{"formula": "TiSnSb", "sg": "Fddd, No. 70", "case": "axes a < b < c", "xc": "DFT (r2SCAN)", "a [Å]": 5.480, "lattice parameter b [Å]": 9.793, "unit-cell edge length c [Å]": 19.517, "lab value": "a = 5.489, b = 9.845, c = 19.151 Å (diffraction, on the paper's own axes)"}
{"formula": "Al,Gd-codoped polar orthorhombic (Pca2_1) HfO2 with Al on 3.12% and Gd on 3.12% of the cation sites and compensating vacancies on 1.56% of the O sites", "case": "stress-free, one quasi-random Hf30AlGdO63 cell", "xc": "DFT (r2SCAN)", "remark": "not checked against measurements", "lattice constant a [Å]": 5.259, "lattice constant b [Å]": 5.041, "unit-cell edge c [Å]": 5.079}
{"formula": "wurtzite GaN with Li on 12.5% of the cation sites and Ta on 12.5% of the cation sites", "case": "stress-free, one quasi-random Ga36Li6Ta6N48 cell", "xc": "DFT-PBEsol", "remark": "not checked against measurements", "lattice constant a [Å]": 3.252, "unit-cell edge c [Å]": 5.095}
{"formula": "B2 LuIr", "sg": "Pm-3m, No. 221", "xc": "DFT (r2SCAN)", "a [Å]": 3.335, "lab value": "a = 3.33 Å (CsCl type)"}